Compound  Space group  System  experiment  Method  Result
O in Al42Ga5In1N48  -  -  -  VASP (PBEsol, Makov-Payne)  depth of the thermodynamic transition level ε(+/−) -0.219 eV; optical ionization energy 0.804 eV
zinc-doped CuAlS2 with a dopant concentration of 10^17.2 cm⁻³, grown at 600 °C with anion and copper shares of 1 and 0.8 respectively  -  -  -  VASP (PBEsol)  log10 of the compensating charge concentration in cm⁻³ 15.07; chemical-potential supersaturation -0.637 eV
Sn2Th3  P4/mbm, #127  -  -  GGA-PBE  mass density 10.14 g/cm3; energy above the convex hull of competing phases -1 meV per atom; atomisation energy per atom 5.57 eV/atom; Fermi-level density of states 0.95 per eV per atom
CaHF  P42/mmc, #131  -  -  r²SCAN  magnetization M 0.00 Bohr magnetons per atom
WS2 containing 10^20.7 Nb atoms/cm³, grown at 1050 °C and anion richness 0.87 (0 = anion-poor, 1 = anion-rich)  -  -  -  HSE06 defect energies with mass action  log10 of the p-type carrier density in 1/cm³ 20.70; chemical-potential supersaturation 0.0277 eV
Cu4Cs2O3  C2/m, #12  -  -  HSE06  computed E_gap 2.35 eV
BiTlMg  Pnma, #62  -  -  r²SCAN  mass density 8.00 g/cm3; energy above the convex hull of competing phases -16 meV per atom; atomisation energy per atom 2.24 eV/atom
Na3BaLaO4  P21/m  -  -  r²SCAN  mass density 4.39 g/cm3; energy above the convex hull of competing phases 67 meV per atom; atomisation energy per atom 4.57 eV/atom
Co2S  Fm-3m, #225  -  -  GGA-PBE  magnetization M 0.09 Bohr magnetons per atom
TiSc2O5  C2/m, #12  -  -  a hybrid's calculation of manganese's light (HSE06 ΔSCF on r2SCAN+U's structure, scaled to measurement)  photon energy of the ²E_g → ⁴A_2g line of tetravalent manganese 1.81 eV
scheelite YLiF4  -  -  volume = 11.93 Å³/atom (diffraction)  r²SCAN  mean atomic volume 11.9 Å^3/atom
Ru (10-11) twin boundary doped with two B atoms  -  -  -  Ours   (PBE)  γ_GB -1.11 J/m^2; work of separation 4.58 J/m^2; embrittlement potency 0.740 eV per solute
GaN: GaN with 1 C, 1 Mg and 1 H added, and 1 Ga and 1 N removed, in charge state −1, structure 4cb7c2  -  -  -  r²SCAN  energy change from the start -0.70 eV
Pd9B  P-31m  interstitial H  -  GGA-PBEsol  binding energy E_b of one inserted H atom 0.40 eV; ΔV_rel(H_i) 2.5 Å3; change in total cell magnetisation on addition of one hydrogen atom 0.00 Bohr magnetons
CH3/H/N-terminated 3C-SiC(111) (C face, θ = 1/3 each, ε = +2%)  -  -  -  VASP (PBE)  surface grafting energy -0.0464 eV per site; ionisation potential I_p 4.47 eV; electron affinity χ 3.24 eV
ZnSbO2Br  Cmcm  -  -  r2SCAN+D4  ΔE_f -1.32 eV/atom
Ge, doped with 10^20.48 cm⁻³ Ga, grown at 850 °C  -  -  -  Ours   (r2SCAN)  log10 of the p-type carrier density in 1/cm³ 20.48; acceptor ionization energy 0.00847 eV
BMe(SMe)2, 350 °C  -  -  -  B3LYP-D3(BJ) saddle energies with OrbMol vibrations in transition-state theory and a hole-coating simulation  common logarithm of the pressure–time product needed to coat the hole, in Pa·s 6.65
ScBa2SbO6  Fm-3m, #225  -  ScBa2SbO6 (tetragonal): density = 6.54 g/cm³  r²SCAN  mass density 6.42 g/cm3; energy above the convex hull of competing phases -126 meV per atom; atomisation energy per atom 5.72 eV/atom
AlTmO3  P63/mmc, #194  -  -  r²SCAN  mean atomic volume 11.3 Å^3/atom
BeTlF5  I-4, #82  -  -  r2SCAN+rVV10  mass density 5.81 g/cm3; energy above the convex hull of competing phases 48 meV per atom; atomisation energy per atom 4.17 eV/atom
Th4Bi2LiTe3  R-3m, #166  (0001) slab, alternative termination  -  r2SCAN+rVV10  surface formation energy 0.41 J/m^2
Hf2Si  I4/mcm, #140  -  density = 11.7 g/cm³ (C16, X-ray density)  r²SCAN  mass density 11.51 g/cm3; energy above the convex hull of competing phases -75 meV per atom; atomisation energy per atom 6.59 eV/atom; Fermi-level density of states 0.38 per eV per atom
Ta Σ3(111) with Al  -  -  -  Ours   (PBE)  GB segregation energy -1.35 eV per solute; embrittlement potency -0.237 eV per solute; segregation energy of the least favorably bound solute -1.35 eV; grain boundary excess volume per unit area 0.558 angstrom
ZIF with zinc centers, hydrogen at ring sites 4 and 5, and fluorine at site 2  -  -  -  Ours   (PBE-D3)  refraction index 1.291; mass density 0.958 g/cm3
MoSe2, doped with 10^20.7 cm⁻³ Nb, grown at 1100 °C with anion share 0.6  -  -  -  HSE06 defect energies with mass action  log10 of the p-type carrier density in 1/cm³ 20.70; chemical-potential supersaturation -0.164 eV
Sr2PBr  R-3m, #166  -  -  r2SCAN+rVV10  ΔE_f -1.83 eV/atom
Zr3I2Cl  Cm, #8  -  -  optB86b-vdW  ΔE_f -0.91 eV/atom
PoOBr2  C2/m, #12  -  -  r2SCAN+rVV10  ΔE_f -0.71 eV/atom
TiN: the TiN(001) surface with 1 O and 2 H added, and 1 Ti removed, structure e525e0  -  -  -  r²SCAN  energy change from the start -0.59 eV
Cu–0.41 at.% Zr alloy (30 nm grain size, Σ5(310) GBs)  -  -  -  Ours   (PBE) with saddles  activation energy for diffusion of matrix atoms in the solute-covered GB 1.35 eV; solute content of the grain interiors 0.027 at%; segregation energy ΔE_seg -1.63 eV; log10 TTF (hours) 6.25
GaPt5  P63/mcm, #193  -  -  r²SCAN  ΔE_f -0.23 eV/atom